DFT results

compound & symmetry & system & measured & functional & remark & result \\
\hline
SrCaZnAs2 & Cmc21 & +1.6% biaxial strain in the (100) plane, other dimensions held & - & DFT (r2SCAN) & - & softest optical mode frequency at q = 0 (negative if unstable) 77.29 cm-1 \\
HfZr2TiO8 & I-42m & - & - & DFT-PBEsol & - & softest optical mode frequency at q = 0 (negative if unstable) 100.8 cm-1 \\
wurtzite InP & - & under +4.5% shear between [11-20] and [0001] & - & GFN1-xTB (tight binding) & - & softest optical mode frequency at q = 0 (negative if unstable) 46.03 cm-1 \\
AgCuV2O4 & P-6m2 & - & - & optB88-vdW & - & electronic density of states near the Fermi level (within about 0.2 eV) 0.544 states/eV per atom; spin polarisation of the electronic states near the Fermi level 2.33 %; largest atomic spin magnetic moment 0.502 μB \\
Bi2AsN & P4/mmm & on the lattice of Y2AsN & - & hybrid DFT (HSE06) & - & softest optical mode frequency at q = 0 (negative if unstable) -264.2 cm-1 \\
In3Ga3N4As2 & P3m1 & - & - & DFT-PBEsol & - & atomic volume 17 Å3/atom \\
AlAs & - & [110] axis strained uniaxially by -3% & unstrained AlAs (F-43m): smallest direct gap = 3.13 eV (Γ point) & LAK & - & theoretical direct gap Eg,dir 2.781 eV \\
Al5AsSb4 & R3m & - & - & hybrid DFT (HSE06) & - & theoretical band gap Eg 1.1 eV \\
HgSe & Pnma & (100) plane strained biaxially by -2.25%, remaining dimensions unchanged & unstrained HgSe (F-43m): band gap = 0.0 eV (zero-gap material) & r2SCANh & - & theoretical direct gap Eg,dir 0.848 eV \\
wolframite-type NiMoO4 & P2/c & - & highest zone-centre phonon = 852 cm⁻¹ (polycrystal, 295 K, Raman spectroscopy) & DFT-PBEsol & not the ground state; without LO-TO splitting & ω_max(Γ) 786 cm-1 \\
Pb3CdSnS5 & R3m & [0001] axis strained uniaxially by +1% & - & DFT-PBEsol & - & atomic volume 24 Å3/atom \\
Ba2Ag2SeTeF2 & P4mm & (100) in-plane biaxial strain of +3% & - & r2SCAN+D3(BJ)-ATM & - & atomic volume 24 Å3/atom \\